With r2SCAN, we obtain for Sr2ScAgF8 (space group I4/mmm) (remark: without LO-TO splitting) a highest-frequency Γ mode without LO–TO splitting of 435 cm^-1. Calculations on orthorhombic BeCaBaSb2 (space group Cmc21, orthorhombic) (-1.6% biaxial strain parallel to (100)) with HISS yield a calculated minimum direct energy gap of 0.834 eV, an energy relative to the unstrained structure of 3.718 meV/atom and a ⟨σ∥⟩ (tension positive) of -1.269 GPa. Calculations on monoclinic Fe2Sb2O7 (space group C2/m, monoclinic) with HSE06 (remark: not the ground state) yield a magnetic moment of 0.73 μB per atom. Calculations on tetragonal Sn2InAg (space group P4/mmm, tetragonal) with HISS yield an elastic stiffness constant C13 of 47.25 GPa, an elastic stiffness constant C33 of 48.49 GPa, an elastic stiffness constant C44 of 13.51 GPa, a Poisson's ratio (Voigt–Reuss–Hill average) of 0.412, a longitudinal sound speed in the polycrystalline material of 2.823 km/s and a transverse sound velocity vt of the polycrystalline aggregate of 1.093 km/s. Calculations on tetragonal MgCaSe2 (space group P4/mmm, tetragonal) with optB88-vdW yield an average electron effective mass of 0.27 m₀. Calculations on rhombohedral Li4NI (space group R-3m, rhombohedral) with RPA@r²SCAN yield a formation energy from the elements of -0.79 eV atom⁻¹. Calculations on tetragonal Cd2BeS2Se (space group I-4m2, tetragonal) with PBE0 yield a calculated minimum direct energy gap of 2.972 eV. Calculations on orthorhombic AlMgY (space group Imma, orthorhombic) (constrained to the CaMgAl lattice) with r2SCAN yield a mean NN distance of 3.099 Å and an average of the 16 shortest interatomic distances from the Y site of 3.503 Å. Calculations on chalcopyrite copper gallium diselenide with PBEsol (remark: doubtful: the gap is so narrow that the bands may be crossed or inverted) yield a calculated E_gap of 0.14 eV. Measurements on it find a band gap of 1.68 eV (chalcopyrite, 300 K). With r²SCAN+D4, we obtain for orthorhombic ordered Cs0.25K0.75Cl (space group Cmmm, orthorhombic) (+4.5% biaxial strain parallel to (010)) a V/N of 36.5 Å^3/atom. Calculations on rhombohedral IrKS2 (space group R3m, rhombohedral) (uniaxial strain ε = -1.5% along [0001]) with SCAN yield a calculated E_gap of 1.56 eV. With r²SCAN+rVV10, we obtain for tetragonal MnBaGe (space group P4/nmm, tetragonal) (-1% biaxial strain parallel to (100)) (remark: doubtful: this method may have relaxed the cell to another structure than the given one) a V/N of 30.6 Å^3/atom. Experimentally, unstrained MnBaGe (P4/nmm) has a volume of 26.93 Å³/atom (diffraction). Calculations on In3Ga2Al2As7 (space group I-4m2) with LDA (remark: doubtful: the gap is so narrow that the bands may be inverted) yield a directionally averaged hole effective mass (harmonic mean) of 0.065 m₀. With vdW-DF2, we obtain for cubic NiHg (space group Pm-3m, cubic) (-1.5% biaxial strain parallel to (001)) (remark: without LO-TO splitting) a highest-frequency Γ mode without LO–TO splitting of 133 cm^-1. Calculations on tetragonal InGa3Ba (space group I4mm, tetragonal) with PBEsol yield a lowest zone-center optical phonon frequency (negative if imaginary) of 43.60 cm^-1. With r²SCAN+D3(BJ), we obtain for GaAlS3 (space group Cc) an ε∞ (isotropic average) of 4.947 and a directionally averaged long-wavelength refractive index of 2.224.